Within DFT (r2SCAN), Cd2Ni6CN (P4/mmm) is found to have a bulk modulus of 203 GPa.
CuSrGe2O6 (P-1) was studied in DFT (r2SCAN), where its E_form equals -1.91 eV/atom.
γ-CuI (F-43m) was studied in HSE06+D3, where its calculated smallest direct gap equals 2.74 eV, its crystal density equals 5.96 g/cm³ and its energy relative to competing phases equals -55 meV per atom. In experiments on it, the band gap is 3.0 eV (approximate) and the density is 5.67 g/cm³ (cubic, 298 K).
Within r2SCAN+U, Mn3Tl9LiF24 (P4/mmm) is found to have a V/N of 16.5 A^3/atom.
RhOF (P2_1/c) was studied in DFT (r2SCAN), where its crystal density equals 6.87 g/cm³, its energy relative to competing phases equals 24 meV per atom and its crystal binding energy relative to isolated atoms equals 4.33 eV/atom.
WMnCuCl6 (P3) was studied in r2SCAN+U (remark: the magnetic order is undecided), where its maximum magnetic moment on an individual atom equals 4.44 Bohr magnetons, its magnetization equals 0.11 T and its energy gain of the FM state over the most stable alternative spin configuration equals -7 meV per magnetic atom.
Within a learned potential, on a structure that the potential relaxed and DFT didn't, BiCs2OF5 (I4mm) is found to have a volume after relaxation with a machine-learning interatomic potential instead of DFT of 21.52 A^3/atom, a MLIP formation energy (MLIP-relaxed structure, no DFT relaxation) of -2.259 eV/atom and an energy relative to competing phases from a machine-learning potential, on a geometry optimized with the potential but not with DFT of 146 meV per atom.
Within PBEsol+DMFT at 600 K, paramagnetic, RuCoBa2O6 (P-3m1) (double counting: following, kelvin: 600) is found to have a paramagnetic DFT+DMFT gap of 0.9 eV, a maximum persistent local magnetic moment along one axis in the paramagnetic state (DMFT) of 2.3 Bohr magnetons and a max. local √⟨m_z²⟩ (DMFT) of 2.64 Bohr magnetons.
Within PBEsol+DMFT at 600 K, CrKP2Se7 (C2) (double counting: following, kelvin: 600) is found to have a proportion of states on the magnetic ions at that gap's poorer edge of 26 %.
orthorhombic perovskite ZrBaS3 (start: r²SCAN) was studied in GW (G0W0@r2SCAN), where its calculated electronic band gap equals 2.13 eV. Measurements on ZrBaS3 (Pnma) find a band gap of 1.81 eV (distorted perovskite, ceramic, 300 K, photoluminescence).
Within DFT (r2SCAN), Mg3EuSiN4 (I4_1/a) (remark: the magnetic order is undecided) is found to have a magnetic moment of 0.78 μB per atom.
Be3K2O3S (P321) was studied in r2SCAN+rVV10, where its V/N equals 18.5 A^3/atom.
Within r2SCAN+U+rVV10, VTiO3 (R3c) is found to have a magnetic moment of 0.00 μB per atom.
KC4N3 (P-6m2) was studied in DFT (r2SCAN), where its crystal density equals 2.23 g/cm³, its energy relative to competing phases equals 221 meV per atom and its crystal binding energy relative to isolated atoms equals 5.68 eV/atom.
Within DFT (PBE), Li3SbS3 (R3c) is found to have a V/N of 20.1 A^3/atom.
NaOH (Pnma) was studied in r2SCAN+rVV10, where its V/N equals 9.5 A^3/atom. When NaOH (P21/m) is measured, the volume is 10.98 Å³/atom (diffraction).
Within DFT (r2SCAN), La2Cd3As4 (P3m1) is found to have an E_form of -0.94 eV/atom.
Na2CdSe2 (Ibam) was studied in hybrid DFT (HSE06), where its calculated smallest direct gap equals 2.19 eV.
Within r2SCAN+U, Mn2SO5H2 (Pnma) is found to have a V/N of 10.9 A^3/atom. When it is measured, the volume is 10.96 Å³/atom (293 K, diffraction).
Within DFT (PBE), Cr3C2N (R-3m) is found to have a V/N of 8.2 A^3/atom.
VO2(M) was studied in constrained RPA (on PBEsol's bands without spin), where its cRPA Hubbard U for the frontier d bands equals 2.8 eV, its intra-atomic exchange parameter J_cRPA for the frontier d states equals 0.40 eV, its cRPA U/W ratio of the frontier d bands equals 1.07 and its ratio (cost of electron transfer between two ions)/(orbital broadening by hopping) equals 1.21.
Within r2SCAN+rVV10, Rh2PtMnSe6 (R-3) is found to have a crystal density of 7.67 g/cm³, an energy relative to competing phases of 34 meV per atom and a crystal binding energy relative to isolated atoms of 4.29 eV/atom.
Cs2FeO3 (C2/c) was studied in r2SCAN+U, where its magnetic moment equals 0.00 μB per atom.
Within r2SCAN+rVV10, Mo2KBr7 (Cmcm) is found to have a crystal density of 4.40 g/cm³, an energy relative to competing phases of 27 meV per atom and a crystal binding energy relative to isolated atoms of 3.32 eV/atom.
FeSeI (Cc) was studied in DFT (r2SCAN), where its calculated smallest direct gap equals 1.27 eV.
TaAgF6 (Fm-3m) was studied in DFT (PBE), where its magnetic moment equals 0.00 μB per atom.
CsFe(SeO4)2 (C2/m) was studied in r2SCAN+U, where its calculated smallest direct gap equals 2.61 eV.
RhSCl (P-3m1) was studied in r2SCAN+rVV10, where its calculated smallest direct bandgap minus fundamental bandgap of an isolated layer equals 0.32 eV, its depth of the highest occupied state below the vacuum level in an isolated layer equals 6.39 eV, its ΔE_vac across an isolated layer equals 0.11 eV, its calculated band gap increase from bulk to freestanding monolayer equals 1.14 eV and its isolated-layer net areal moment density m/A equals 0 μB per nm².
Within DFT (r2SCAN), Ca2FeReO6 (P21/c) is found to have an E_form of -2.38 eV/atom.
Mn3Sr4O10 (Cmce) was studied in r2SCAN+U, where its magnetic moment equals 0.00 μB per atom.
Within r2SCAN+rVV10, LaLiOTe (P4/nmm) is found to have a magnetic moment of 0.00 μB per atom.
Within r2SCAN fit to orders, EuLiF3 (P6_3/m) (transition: Curie) is found to have a Curie-Weiss temperature from energy mapping of 22 K, a magnon bandwidth from energy mapping of 2 meV and a spin-wave stiffness constant from a fit to the energies of magnetic configurations of 5 meV Å².